Simulation summary

When Pr2Ni3Ge5 in Ibam is calculated with r²SCAN, the mass density is 7.89 g cm⁻³, the energy above the convex hull of competing phases is 12 meV per atom and the total DOS at the Fermi energy is 0.30 per eV per atom.
We ran r²SCAN on the (100) BaBi2O4 surface in C2/m and found that its VBM depth below vacuum is 4.99 eV.
When pyrochlore La2Hf2O7 is calculated with HSE, the computed min. direct gap is 5.95 eV, the mass density is 7.96 g cm⁻³ and the energy above the convex hull of competing phases is -66 meV per atom. In experiments on it, the density is 7.84 g/cm³ (pyrochlore).
We ran r²SCAN on SrAu5Cd in I-4m2 and found that its magnetic moment is 0.00 μ_B/atom.
When SrAg6Ge2 in P4/mmm is calculated with r²SCAN, the magnetic moment is 0.00 μ_B/atom.
When ThCu2 in P6/mmm is calculated with r²SCAN+rVV10, the atomic volume is 18.9 A^3/atom. Experiment gives it a volume of 19.02 Å³/atom (diffraction).
When Ca5In3 in I4/mcm is calculated with r²SCAN, for its lowest face, the E_surf is 0.58 J/m2 and the work function is 3.07 eV.
We ran r²SCAN on CaCdPb in P-62m and found that its magnetic moment is 0.00 μ_B/atom.
When chalcopyrite BeGeP2 is calculated with HSE, the computed band gap is 1.62 eV.
When Bi4O4Se3 in Amm2 is calculated with HSE, the computed min. direct gap is 1.63 eV and the computed band gap with SOC is 0.76 eV.
When Ba2VO4 in P2_1/c is calculated with HSE (remark: the magnetic order is undecided), the largest local moment is 0.69 μ_B, the net magnetization is 0.10 T and the ferromagnetic stabilization energy relative to the lowest competing magnetic order is 0.0 meV per magnetic atom.
When the (0001) surface of HfZr3C2 in P-3m1 is calculated with r²SCAN, the E_vac − EF is 4.56 eV.
When Ti3AlN in Cmcm is calculated with r²SCAN, the magnetic moment is 0.00 μ_B/atom.
We ran r²SCAN+rVV10 on the (001) Cu2Al2Te3Se surface in C2 and found that its surface energy γ is 0.57 J/m2.
We ran r²SCAN on the (170) GdPtZn2 surface in Cmcm and found that its E_vac − EF is 3.35 eV.
When LiPbCoO4 in Imma is calculated with r²SCAN+U, the magnetic moment is 0.00 μ_B/atom.